Q: What does SCAN give for LaTe (P63/mmc) (on the lattice of YTe)?
A: The density of states within about 0.2 eV of the Fermi energy is 0.539 states/eV per atom.

Q: What does PBEsol give for Ni (Fm-3m)?
A: The density of states within about 0.2 eV of the Fermi energy is 1.650 states/eV per atom, the average vF is 2.854 10⁵ m/s, the spin polarization around the Fermi energy is -79.52 % and the maximum site-projected spin moment is 0.628 μB.
In experiments on it, the ordered moment is 0.6 μB (for Ni, reduced to saturation at 0 K).

Task: estimate the r2SCAN result for PtSi (platinum silicide) (Pm-3m, #221).
Answer: density of states within about 0.2 eV of the Fermi energy 0.294 states/eV per atom and relative total energy (Pnma phase taken as zero) 558.5 meV atom⁻¹

Task: estimate the PBEsol result for L12 PtNi3 (Pm-3m).
Answer: density of states within about 0.2 eV of the Fermi energy 1.595 states/eV per atom, spin polarization around the Fermi energy -63.73 % and maximum site-projected spin moment 0.666 μB

Task: estimate the PBEsol result for CuWO3 (Pm-3m) (on the lattice of LiWO3).
Answer: density of states within about 0.2 eV of the Fermi energy 0.231 states/eV per atom

Q: What does PW91 give for NbTaC2 (R-3m) (on the lattice of NbVC2)?
A: The density of states within about 0.2 eV of the Fermi energy is 0.307 states/eV per atom and the average vF is 7.883 10⁵ m/s.

Task: estimate the PBE result for CoPdNi (I4mm).
Answer: density of states within about 0.2 eV of the Fermi energy 1.109 states/eV per atom, average vF 3.038 10⁵ m/s, spin polarization around the Fermi energy -69.12 % and maximum site-projected spin moment 1.856 μB

Task: estimate the WC result for NiZrGe₂ (Immm, #71).
Answer: density of states within about 0.2 eV of the Fermi energy 0.568 states/eV per atom and average vF 4.151 10⁵ m/s

Q: What does WC give for BiInCuNi₂ (P3m1, #156) (on the lattice of Ni2AuInBi)?
A: The density of states within about 0.2 eV of the Fermi energy is 0.371 states/eV per atom.

Task: estimate the PBEsol result for TiAl (titanium aluminide) (P-6m2, #187) (-0.8% biaxial strain in the (11-20) plane).
Answer: density of states within about 0.2 eV of the Fermi energy 1.289 states/eV per atom, average vF 2.910 10⁵ m/s, elastic strain energy 0.623 meV atom⁻¹ and avg. in-plane stress (+ = tension) -0.791 GPa

Task: estimate the PW91 result for AlZnCuFe (P4mm, #99) (at 8 GPa).
Answer: density of states within about 0.2 eV of the Fermi energy 0.533 states/eV per atom, average vF 3.578 10⁵ m/s, spin polarization around the Fermi energy -29.76 % and maximum site-projected spin moment 1.942 μB

Task: estimate the PBE result for rocksalt vanadium carbide.
Answer: density of states within about 0.2 eV of the Fermi energy 0.574 states/eV per atom and average vF 4.597 10⁵ m/s